DFT results

According to r2SCAN-L, Cs2TaBr4I2 (I4/mmm) has a cell volume per atom of 37.9 A^3/atom. According to DFT-PBEsol, CaMgO8S2 (P-3m1, No. 164) has a cell volume per atom of 12.3 A^3/atom. According to DFT-r2SCAN, BaFGaSb (P4/nmm, No. 129) has a cell volume per atom of 24.9 A^3/atom. Measurements on Pd3Sn (Pm-3m) find a volume of 15.61 Å³/atom (diffraction). According to DFT-r2SCAN, Pd3Sn (R-3m, No. 166) has a cell volume per atom of 16.1 A^3/atom. At the PET-OMat-S (machine-learned potential) level, Al2Te6Zn3 (R3, No. 146) shows a cell volume per atom of 31.2 A^3/atom. At the r2SCAN+SOC level, Bi2CaZn2 (P-3m1, No. 164) shows a cell volume per atom of 27.4 A^3/atom. According to DFT-r2SCAN, MnMoV2 (Fm-3m, No. 225) has a cell volume per atom of 13.0 A^3/atom. According to DFT-PBEsol, Ba2GaSe (Cmcm) has a cell volume per atom of 35.8 A^3/atom. At the DFT-PBEsol level, Sn2SiSe3S (Cm) shows a cell volume per atom of 27.9 A^3/atom. According to DFT-r2SCAN, NiCu2AgAl (Pm) has a cell volume per atom of 13.2 A^3/atom. According to DFT-HSE06, B2Pt3 (R-3c, No. 167) has a cell volume per atom of 12.1 A^3/atom. According to SG4, Ga2S2Te (I41md, No. 109) has a cell volume per atom of 24.9 A^3/atom. At the DFT-PBEsol level, Pd2Te3 (R-3m) shows a cell volume per atom of 23.1 A^3/atom. At the PET-OMat-S (machine-learned potential) level, As3CdIn2PSn (Cm, No. 8) shows a cell volume per atom of 28.8 A^3/atom. At the DFT-PBEsol level, AgGeSiSnTe4 (P2/m, No. 10) shows a cell volume per atom of 25.6 A^3/atom. Experimentally, ScVO4 (I41/amd) has a volume of 11.79 Å³/atom (296 K, diffraction). According to DFT-r2SCAN, zircon-type scandium orthovanadate (I41/amd, No. 141) has a cell volume per atom of 11.8 A^3/atom. According to DFT-HSE06, Ag2S4SnSr (I222, No. 23) has a cell volume per atom of 24.3 A^3/atom. At the PET-OMAD-S (machine-learned potential) level, ordered Al0.75Ga0.25B2 (Fmmm, No. 69) shows a cell volume per atom of 8.7 A^3/atom. According to PET-OMat-S (machine-learned potential), BaPd2Sb2 (P4/nmm, No. 129) has a cell volume per atom of 25.0 A^3/atom. According to DFT-r2SCAN, Zn2Sn2AsSb3 (C2) has a cell volume per atom of 29.9 A^3/atom. According to DFT-r2SCAN, Cu4PdSc (F-43m, No. 216) has a cell volume per atom of 13.5 A^3/atom. According to DFT-HSE06, CdO4Rb2Zn2 (C2/m, No. 12) has a cell volume per atom of 16.3 A^3/atom. At the DFT-r2SCAN level, Ag3Cu7 (Pmmm) shows a cell volume per atom of 13.2 A^3/atom. At the DFT-r2SCAN level, Pt2Ag7 (P-62m) shows a cell volume per atom of 17.0 A^3/atom.